Simulation summary

compound; symmetry; observed; theory; remark; volume [Å³/atom]
YPtSb; F-43m; volume 23.05 Å³/atom (diffraction); revPBE; -; 24.6
cubic perovskite potassium manganese trifluoride; Pm-3m, no. 221; volume 14.66 Å³/atom (190 K, diffraction); vdW-DF-cx; -; 14.7
goslarite (ZnSO₄·7H₂O); -; -; r2SCANh; -; 8.8
Ba2SmInSe5; Cmc21; volume 29.67 Å³/atom (153 K, diffraction); PBE; -; 31.2
L12 Fe₃Pt; Pm-3m, no. 221; volume 12.97 Å³/atom (diffraction); PBEsol; -; 12.0
zinc blende mercuric selenide; -; volume 27.98 Å³/atom (diffraction); optB88-vdW; -; 30.5
tetragonal bismuthyl chloride; P4/nmm, no. 129; volume 18.49 Å³/atom (293 K, diffraction); r2SCAN; -; 19.1
spinel iron(II) chromite; -; volume 10.50 Å³/atom (diffraction); vdW-DF-cx; -; 10.2
γ-cuprous bromide; -; volume 23.09 Å³/atom (diffraction); MS2; -; 22.4
Pb3O4; P42/mbc; volume 18.20 Å³/atom (293 K, diffraction); vdW-DF-cx; -; 18.6
PdZr; Cmcm, no. 63; -; rVV10; -; 19.6
As₂Na₂OTi₂; I4/mmm, no. 139; -; vdW-DF3-opt2; -; 17.7
cubic dimagnesium germanide; -; -; vdW-DF-cx; -; 21.6
L12 scandium trialuminide; Pm-3m, no. 221; -; r2SCAN; -; 17.1
IrSnZr; P-62c, no. 190; IrSnZr (P-62m): volume 18.88 Å³/atom (diffraction); vdW-DF-cx; -; 18.9
orthophosphoric acid (H₃PO₄); P2₁/c, no. 14; volume 9.51 Å³/atom (295 K, diffraction); PBEsol; -; 10.5
scheelite strontium tungsten oxide; I4₁/a, no. 88; -; r2SCAN; -; 14.7
Cu₂S₄SnTl₂; Ibam, no. 72; volume 22.58 Å³/atom (175 K, diffraction); optB86b-vdW; -; 22.6
LiI; Fm-3m; volume 27.00 Å³/atom (diffraction); HSE06+D3; -; 24.6
α-zirconium monosilicide; -; volume 17.41 Å³/atom (diffraction); LAK; -; 18.1
molybdenum(V) fluoride (MoF₅); C2/m, no. 12; volume 14.65 Å³/atom (diffraction); optB88-vdW; -; 14.1
Zr2Ag; I4/mmm; volume 21.08 Å³/atom (diffraction); PET-OMATPES (a learned potential that was trained on r2SCAN), at its own relaxed structure and not DFT's; -; 21.3
ZrAu2; I4/mmm; -; r2SCAN; -; 18.8
β-gallium monosulfide; P6₃/mmc, no. 194; volume 21.57 Å³/atom (diffraction); BLYP; it relaxed far from the starting structure; 37.9